Calculated properties

When the Y-Ni-Ag compound Y3NiAg2 [P4/mmm] is calculated with HSEsol, the density of states within about 0.2 eV of the Fermi energy is 0.534 states/eV per atom.
We ran GGA-PBEsol on Ta2Ag2MgBaO8 [P-3] and found that its lowest zone-center optical phonon frequency (negative if imaginary) is -41.37 cm⁻¹, its mean electronic dielectric constant ε_∞ is 4.406, its n_∞ (orientational average) is 2.099 and its linear birefringence (e-ray index minus o-ray index) is 0.097.
We ran r²SCAN+SOC on La2Pd4Al3Si [P-4m2] (+1.6% biaxial strain in the (100) plane) and found that its strain energy is 5.010 meV per atom and its average of the two in-plane principal stresses (tension taken as positive) is 2.701 GPa.
We ran HSE on CsUAgSe3 [Cmcm] (remark: doubtful) and found that its computed band-gap energy is 1.93 eV.
We ran GGA-PBEsol on the cesium magnesium cadmium arsenide CsMg3CdAs3 [Pmm2] and found that its E_form is -0.56 eV/atom.
When Mn7Ru [Im-3m] is calculated with MACE-MPA-0 (machine-learned potential) (remark: without LO-TO splitting), the top zone-centre optical mode is 191 cm⁻¹.
We ran HSE on the Co-Pd-Pt compound Co4Pd3Pt2 [C2/m] and found that its computed band-gap energy is 0.00 eV.
When the iron gallium iodide FeGaI6 [Cm] is calculated with r²SCAN+D3(BJ), the harmonic average of the effective mass of holes over crystal directions is 1.141 m_0 and the highest spin magnetic moment among all atomic sites is 3.691 Bohr magnetons.
We ran LDA on the Nb-Mn-Ru-Ga compound NbMnRuGa [F-43m] (biaxial ε_∥ = -3%, (001) plane) and found that its orbital moment m_orb of the most strongly magnetic element is 0.032 Bohr magnetons, its strain energy is 24.90 meV per atom and its average of the two in-plane principal stresses (tension taken as positive) is -9.436 GPa.
When the Ta-Fe-Co compound Ta2FeCo2 [Immm] is calculated with GGA-PBEsol, the E_form is -0.14 eV/atom.
When ordered Hf0.8Zr0.2Co [P4/mmm] is calculated with PET-OMat-S (machine-learned potential), the elastic stiffness coefficient c44 is 52.23 GPa, the isotropic Poisson ratio (VRH) is 0.321, the longitudinal acoustic velocity (polycrystalline average) is 4.311 km s⁻¹, the transverse elastic wave velocity in the polycrystal is 2.215 km s⁻¹ and the Θ_D (elastic) is 294.1 K.
We ran PET-OMAD-S (machine-learned potential) on the zirconium indium nitride Zr3InN2 [P63/mmc] and found that its polycrystalline shear modulus in the Voigt-Reuss-Hill approximation is 89.73 GPa, its aggregate Young's modulus Y (VRH) is 225.0 GPa, its elastic stiffness coefficient c11 is 273.1 GPa, its elastic stiffness coefficient c12 is 85.03 GPa, its elastic stiffness coefficient c13 is 100.6 GPa and its elastic stiffness coefficient c33 is 250.8 GPa.
We ran LDA on the V-Al compound V2Al [Fmmm] (remark: doubtful: it includes the strain energy of another functional's geometry) and found that its E_form is -0.13 eV/atom.
We ran r²SCAN+rVV10 on WV2S2Se4 [P3m1] (+4.5% shear strain between [11-20] and [1-100]) and found that its highest spin magnetic moment among all atomic sites is 1.088 Bohr magnetons.
When the Mg-Hf-Ti-Ag compound MgHfTiAg [P4mm] is calculated with PBEsol+DMFT, the largest persistent d-electron local moment in the paramagnet is 0.143 Bohr magnetons, the max. d-shell μ_inst is 1.685 Bohr magnetons and the quasiparticle mass enhancement 1/Z is 1.114.
When C16H12O2 [P21/c] is calculated with rVV10, the V/N is 9.6 A^3/atom. In experiments on it, the volume is 9.80 Å³/atom (293 K, diffraction).